Crystal  Symmetry  System  Functional  Remark  Result  measured
HgAsP  Pbcm, no. 57  2/2 superlattice  mBEEF  doubtful: it includes the strain energy of another functional's geometry  formation energy 0.10 eV per atom  -
ordered Mg0.5Cd0.5Se  C2/m, no. 12  -  DFT-PBEsol  -  formation energy -0.85 eV per atom  -
IrFe2Co2Ni  P2, no. 3  1/1 superlattice  PET-OMat-S (machine-learned potential)  -  G_H 73.94 GPa; VRH-averaged elastic modulus E 186.9 GPa; Voigt-Reuss-Hill Poisson ratio ν_VRH 0.264; longitudinal wave velocity of the polycrystalline aggregate 4.525 km s⁻¹; transverse wave speed c_T in a polycrystalline solid 2.562 km s⁻¹; Debye temperature (elastic) 372.5 K  -
Ta5VPdAu  Pmm2, no. 25  1/1 superlattice  PET-OMat-S (machine-learned potential)  -  formation energy -0.07 eV per atom  -
lead hafnate  Amm2, no. 38  -  MACE-MPA-0+D3(BJ) (machine-learned potential)  -  atomic volume 14.4 Å³ per atom  PbHfO3 (Pbam): volume 14.10 Å³/atom (100 K, diffraction)
Ge2InGaBi2Se2  P3m1  2 + 2 superlattice  HSE06+D3  -  computed band gap E_g 0.66 eV  -
ordered Ba0.5Sr0.5MgCoGa2  P4/mmm, no. 123  2/2 superlattice  DFT (r2SCAN)  -  formation energy -0.24 eV per atom  -
nickel  Fm-3m, no. 225  -  MEAM (force field)  -  atomic volume 10.9 Å³ per atom  volume 10.94 Å³/atom (diffraction)
Ag2ScInS4  P2221, no. 17  2/2 superlattice  PET-MAD-S 1.6 (machine-learned potential)  -  atomic volume 24.4 Å³ per atom  -
ordered Al0.25In0.25Ga0.5As  Pm, no. 6  1/1 superlattice  DFT-PBEsol  -  atomic volume 24.2 Å³ per atom  -
AuIn4Sb  R-3m  -  PET-OMat-S (machine-learned potential)  -  incompressibility 40 GPa  -
ordered RuSi0.5Ge0.5  Fm-3m, no. 225  1/1 superlattice  PET-MAD-S 1.6 (machine-learned potential)  -  atomic volume 13.0 Å³ per atom  -